DFT results

| formula | symmetry | theory | result | experiment |
|---|---|---|---|---|
| shandite-type Ni3Sn2S2 | - | MACE-MPA-0 (machine-learned potential) | volume 16.4 Å³/atom | volume 16.19 Å³/atom (diffraction) |
| SrCd2Sb2 | P-3m1, No. 164 | PET-OMAD-S (machine-learned potential) | elastic constant C44 9.63 GPa; Poisson's ratio (Hill average) 0.326; longitudinal speed of sound in a polycrystal 3.165 km/s; transverse speed of sound in a polycrystal 1.610 km/s; elastic Debye temperature 173.7 K | - |